Computed values

HfZrPtTe₆ (Cm) / r²SCAN+rVV10 / bulk modulus 28 GPa
La₂CuIrAs₂O₂ (P4̄m2), (001) biaxial strain, ε = -1.5% / r2SCAN meta-GGA / density of states within about 0.2 eV of the Fermi level 0.405 states/eV per atom / energy relative to the unstrained cell 4.161 meV/atom / mean in-plane stress, positive in tension -2.252 GPa
CuAl₄MnSe₈ (R3m) / HSE06 hybrid DFT / computed band gap 0.0 eV
C₇H₅N₃O₆ (P1̄) / rVV10 (remark: doubtful: the cell isn't fully relaxed) / volume 10 Å³ per atom [measured: volume 10.99 Å³/atom (293 K, diffraction)]
Ga₃Al₃P₄N₂ (P3m1) / HSE06 hybrid DFT / elastic Debye temperature 521.6 K
VZn₃ (P6₃/mmc), cell parameters taken from VAu₃ / DFT (PBEsol) / net moment 0.0 μB per atom
IrPtPd4Au2 (I4/mmm) / PET-OMat-S (machine-learned potential) / shear modulus (Hill average) 52.76 GPa / Young's modulus (Hill average) 144.0 GPa / elastic constant C11 231.8 GPa / elastic constant C12 153.2 GPa / elastic constant C13 154.1 GPa / elastic constant C33 212.2 GPa
NiAl4 (I4/m), +1.2% biaxial strain in the (001) plane / HSE06 hybrid DFT / computed band gap 0.0 eV
Al₂Fe₃Ge (R3̄m) / DFT (PBEsol) (remark: not the ground state) / density 6.466 g/cm³ / mean distance to the nearest neighbour 2.463 Å / lattice constant a 4.826 Å / lattice constant c 11.24 Å / mean distance from the Al site to its 16 nearest neighbours 2.814 Å
ordered Nb₃In₀.₂₅Al₀.₇₅ (Pmmm), uniaxially strained by +1.5% along [010], zero transverse strain / r2SCAN meta-GGA (remark: doubtful: the average over energy may be far from the value at the Fermi level itself, and can even change the other way) / density of states within about 0.4 eV of the Fermi level 1.126 states/eV per atom
Sb2GaP2As (I4mm) / MACE-MPA-0 (machine-learned potential) / lowest optical phonon at the zone centre (negative if imaginary) -37.13 cm⁻¹
Rb₂Al₂As₂O (C2/m) / LAK / volume 25 Å³ per atom
scheelite-type PbWO4 (I41/a) / DFT (PBEsol) / elastic constant C33 95.48 GPa / elastic constant C44 23.01 GPa / Poisson's ratio (Hill average) 0.348 / longitudinal speed of sound in a polycrystal 3.570 km/s / transverse speed of sound in a polycrystal 1.724 km/s / elastic Debye temperature 234.9 K
ScSiSe₃ (R3̄), (0001) biaxial strain, ε = +4.5% / rev-vdW-DF2 / volume 26 Å³ per atom
CoVRhSe4 (Cm) / r2SCAN meta-GGA / net moment 0.4 μB per atom
Sn3Sb2Se6 (P-31m) / r2SCAN meta-GGA / volume 29 Å³ per atom
C2Si3 (Imma) / DFT (PBEsol) / energy of formation 0.4 eV per atom
VCu₇Ge₂ (I4/mmm), cell parameters taken from VPt₇Ge₂ / DFT (PBEsol) / mean distance to the nearest neighbour 2.587 Å / mean distance from the Cu site to its first shell of neighbours 2.681 Å
CaMg₂AgSi (I4mm) / DFT (PBEsol) / density 3.428 g/cm³ / mean distance to the nearest neighbour 2.712 Å / lattice constant a 4.290 Å / lattice constant c 11.83 Å / mean distance from the Ca site to its 16 nearest neighbours 3.466 Å
CuCd₂InSe₄ (I4̄2m) / PET-OMAD-S+D3(BJ) (machine-learned potential) / lowest optical phonon at the zone centre (negative if imaginary) 42.14 cm⁻¹
WMoO5 (Pmma) / rMS-RPBEl (remark: doubtful: it includes the strain energy of another functional's geometry) / energy of formation -1.7 eV per atom
In₄GaB₂P₇ (Imm2) / mTASK / median energy of the optical transitions 5.378 eV
W₂AlInS₈ (C2/m), C2/m ordering, 100% unlike pairs / r2SCAN meta-GGA / energy of formation -0.7 eV per atom
Nb₃Sb₂ (R3̄m) / DFT (PBEsol) / volume 21 Å³ per atom
Ca₂AuP (R3m) / DFT (PBEsol) / energy of formation -0.8 eV per atom
Mo2Ru3IrCo2 (Pmm2) / SevenNet-0 (machine-learned potential) / lowest optical phonon at the zone centre (negative if imaginary) 57.58 cm⁻¹
CoCu₅ (P2/m) / SevenNet-l3i5 (machine-learned potential) / energy of formation 0.1 eV per atom
C16H11N3 (P-1) / HSE06+D3 / computed band gap 2.6 eV
Ca₂GeS₃ (C2/c) / HSE03 / computed smallest direct gap 2.783 eV / median energy of the optical transitions 5.401 eV
Ti₂V₂SSe₇ (P3m1) / DFT-LDA (remark: doubtful: it includes the strain energy of another functional's geometry) / energy of formation -0.9 eV per atom
Ca₂W₂N₅ (C2/m) / DFT (PBEsol) / mean distance from the Ca site to its 5 nearest neighbours 2.479 Å
ordered Mg₀.₅Zn₀.₅O (R3̄m) / DFT-LDA / volume 9 Å³ per atom